Calculated properties

tetragonal NaLaZr2O6 [No. 121]; MACE-MPA-0 (machine-learned potential); formation energy from the elements: -3.27 eV/atom
tetragonal HfCoGa5 [No. 123]; PBE; formation energy from the elements: -0.35 eV/atom
tetragonal Sc2Ru3Fe3C2 [No. 115]; PET-OMat-S (machine-learned potential); formation energy from the elements: -0.23 eV/atom
trigonal Mo2S3Se [No. 164], P-3m1 order with 20% unlike pairs; MACE-MPA-0+D3(BJ) (machine-learned potential); formation energy from the elements: -0.91 eV/atom
CoBi2GeO6 [R3]; LDA; formation energy from the elements: -1.53 eV/atom
FeSe2 [P-3m1]; revTPSS (remark: not the ground state; doubtful: it includes the strain energy of another functional's geometry); formation energy from the elements: -0.23 eV/atom [experiment: FeSe2 (Pnnm): formation enthalpy -109 kJ/mol, or -0.376 eV per atom (give or take 0.052, at 298 K)]
YIn2AlN4 [I-4m2]; PET-MAD-S 1.6 (machine-learned potential); formation energy from the elements: -0.67 eV/atom
rhombohedral Ta2CSi [No. 166]; PBE (remark: doubtful: it includes the strain energy of another functional's geometry); formation energy from the elements: -0.38 eV/atom
tetragonal Ni2AuSn [No. 131]; PBE; formation energy from the elements: -0.05 eV/atom
LaInV2O8 [I-4m2]; PBEsol; formation energy from the elements: -2.54 eV/atom
tetragonal Ru3PtTiSi5 [No. 99]; r2SCAN; formation energy from the elements: -0.52 eV/atom
hexagonal Zr3Si3N8 [No. 174]; PBEsol; formation energy from the elements: -1.17 eV/atom
orthorhombic Al3Co [No. 44]; PBEsol; formation energy from the elements: -0.24 eV/atom [experiment: Al3Co (phase not stated): formation enthalpy -0.395 eV/atom (298 K)]
rhombohedral GeSi4C5 [No. 160]; PBE; formation energy from the elements: -0.13 eV/atom
Zr2GeSiO8 [Cmm2]; MACE-MPA-0 (machine-learned potential); formation energy from the elements: -2.76 eV/atom
MnNiO2 [C2/m]; PBE (remark: doubtful: it includes the strain energy of another functional's geometry); formation energy from the elements: -1.13 eV/atom
hexagonal MgY2S4 [No. 187]; PBE; formation energy from the elements: -1.67 eV/atom
Na3HI2 [P4/mmm]; PBE+D3; formation energy from the elements: -0.97 eV/atom
rhombohedral Mg3ZnO4 [No. 166]; r2SCAN; formation energy from the elements: -2.61 eV/atom
rhombohedral Co3TeO6 [No. 146]; r2SCAN (remark: not the ground state); formation energy from the elements: -1.15 eV/atom
orthorhombic AgLaI4 [No. 26]; vdW-DF-cx (remark: doubtful: it includes the strain energy of another functional's geometry); formation energy from the elements: -1.39 eV/atom
orthorhombic Si3GeSn2 [No. 44]; RPBE (remark: doubtful: it includes the strain energy of another functional's geometry); formation energy from the elements: 0.15 eV/atom
trigonal Co2NiSi6 [No. 164]; WC (remark: doubtful: it includes the strain energy of another functional's geometry); formation energy from the elements: -0.53 eV/atom
orthorhombic Sb2GeO5 [No. 44]; r2SCAN+D3(BJ) (remark: doubtful: it includes the strain energy of another functional's geometry); formation energy from the elements: -1.00 eV/atom